Benchmark for RbO2 (I4/mmm)

Lattice constant a: calculated: PBEsol 4.072 Å | experiment: 4.25 Å; 4.215 Å (293 K, X-ray powder diffraction); 4.24 Å (tetragonal CaC2 type)
Volume: calculated: LDA 17.19 Å³/atom; PET-OMAD-S (machine-learned potential) 18.86 Å³/atom; r²SCAN+rVV10 19.31 Å³/atom; MACE-MPA-0 (machine-learned potential) 20.97 Å³/atom; PBEsol 18.79 Å³/atom; r2SCAN 19.16 Å³/atom; PBE+D3 20.95 Å³/atom | experiment: 21.23 Å³/atom (diffraction)
Lattice constant c: calculated: PBEsol 6.8 Å | experiment: 7.004 Å (293 K, X-ray powder diffraction); 7.04 Å